Computed values

SrP (Immm)
functional: r2SCAN meta-GGA
V/N: 30 Å³/atom
lab value: SrP (P-62m): volume 28.14 Å³/atom (diffraction)

SbBO4 (I-4)
functional: HSE06 hybrid DFT
V/N: 13 Å³/atom